| Compound | Space group | System | Functional | Remark | Result | measured |
|---|---|---|---|---|---|---|
| Sc2InAlN4 | R3m | - | PW91 | doubtful: it includes the strain energy of another functional's geometry | E_f -1.34 eV per atom | - |
| rock-salt scandium phosphide | - | - | PBEsol+SOC | - | theoretical band gap 0.00 eV | band gap 1.1 eV (p to d gap) |
| rock-salt lead selenide | Fm-3m | biaxially strained by -0.8% in the (001) plane | TPSS | - | V/N 29.1 Å^3/atom | unstrained PbSe (Fm-3m): volume 28.45 Å³/atom (120 K, diffraction) |
| c-boron phosphide | - | biaxially strained by -2.4% in the (001) plane | PET-OMat-S (machine-learned potential) | - | V/N 11.3 Å^3/atom | unstrained BP (F-43m): volume 11.77 Å³/atom (diffraction) |
| wurtzite indium nitride | - | biaxially strained by +2.4% in the (0001) plane, cell otherwise fixed | TPSS | - | theoretical band gap 0.00 eV | unstrained InN (wurtzite, P63mc): band gap 0.7 eV (298 K, approximate) |
| TiSiC2 | P-4m2 | - | HSE06 hybrid DFT | - | theoretical direct gap E_g,dir 1.071 eV | - |
| Li8TeO3 | Pm-3m | - | PET-MAD-S 1.6 (machine-learned potential) | doubtful: the cell is unstable against strain in DFT | Voigt–Reuss–Hill shear modulus 16.89 GPa; aggregate Young's modulus Y (VRH) 45.89 GPa; ν_VRH 0.358; longitudinal sound velocity v_l (polycrystalline) 5.240 km s⁻¹; transverse elastic wave velocity in the polycrystal 2.463 km s⁻¹; Debye characteristic temperature from elastic data 365.8 K | - |
| anti-NiAs-type niobium nitride | - | - | DFT (PBE) | without LO-TO splitting | highest phonon wavenumber at q = 0 (without LO–TO splitting) 636 cm⁻¹ | - |
| fcc iridium | Fm-3m | - | DFT (PBEsol) | - | V/N 14.0 Å^3/atom | volume 14.15 Å³/atom (diffraction) |
| Ca3NSb | Pm-3m | - | DFT (PBEsol) | - | theoretical direct gap E_g,dir 0.316 eV | - |
| A-lanthanum oxide | - | -2.4% uniaxial strain parallel to [0001] | DFT-LDA | - | average electron effective mass 1.22 m_e | - |
| rock-salt zirconium nitride | - | biaxially strained by -3% in the (001) plane | CHGNet 0.3.0 (machine-learned potential) | - | elastic strain energy 20.58 meV per atom; mean in-plane stress σ_∥ (positive = tensile) -10.55 GPa | - |
| Y2InN3 | P-3m1 | - | optB88-vdW | doubtful | direction-averaged hole mass m_h (harmonic mean) 0.567 m_e | - |
| tr3-calcium disilicide | - | - | DFT (PBE) | - | average DOS within approximately ±0.2 eV of the Fermi level 0.234 states/eV per atom; Fermi velocity averaged over the Fermi surface 4.047 10⁵ m/s; direction-averaged ω_p 2.402 eV; basal-plane Drude plasma energy ħω_p 2.111 eV; c-axis Drude plasma frequency 2.898 eV; bulk resistivity × MFP, directional mean 39.82 10⁻¹⁶ Ω m² | - |
| MoRu3 | P-6m2 | - | DFT (PBE) | - | V/N 14.2 Å^3/atom | - |
| 2H-germanium | - | at 6 GPa | DFT (PBEsol) | - | Voigt–Reuss–Hill shear modulus 50.01 GPa; aggregate Young's modulus Y (VRH) 127.8 GPa; C11 168.8 GPa; C12 64.86 GPa; C13 48.54 GPa; C33 199.7 GPa | Ge (Fd-3m) at ambient pressure: shear modulus 56.46 GPa, Young's modulus 132 GPa |
| Si2GeSn | P-4m2 | -0.5% biaxial strain in the (001) plane | DFT (PBEsol) | - | V/N 23.9 Å^3/atom | - |
| WSi2C3 | I-4m2 | - | DFT (PBEsol) | - | E_f 0.25 eV per atom | - |
| zinc-blende ZnS | - | biaxially strained by -3% in the (001) plane | WC | - | direction-averaged hole mass m_h (harmonic mean) 0.357 m_e | unstrained ZnS (zincblende, F-43m): hole mass 0.59 m_e (300 K) |
| KLi3Br4 | Pm-3m | - | PBE+D3 | - | transverse elastic wave velocity in the polycrystal 2.097 km s⁻¹; Debye characteristic temperature from elastic data 236.4 K | - |
| rock-salt BaS | Fm-3m | -1.5% biaxial strain in the (111) plane | DFT (PBE) | - | V/N 32.6 Å^3/atom | unstrained BaS (Fm-3m): volume 32.58 Å³/atom (diffraction) |
| Li2CP2 | I4/mmm | - | DFT-LDA | - | E_f 0.06 eV per atom | - |
| gamma-titanium aluminide | P4/mmm | - | DFT (PBEsol) | - | average DOS within approximately ±0.2 eV of the Fermi level 0.907 states/eV per atom; Fermi velocity averaged over the Fermi surface 3.679 10⁵ m/s; Voigt–Reuss–Hill shear modulus 72.19 GPa; aggregate Young's modulus Y (VRH) 180.5 GPa; C11 207.3 GPa; C12 63.67 GPa | TiAl (L1_0 (gamma), P4/mmm): Young's modulus 174.1 GPa (polycrystal, 298 K, single-phase, composition off-stoichiometric, electropolished, tensile test); TiAl (γ, P4/mmm): shear modulus 75.7 GPa (298 K) |
| CdMg2N2 | P-3m1 | - | r2SCAN meta-GGA | - | V/N 12.6 Å^3/atom | - |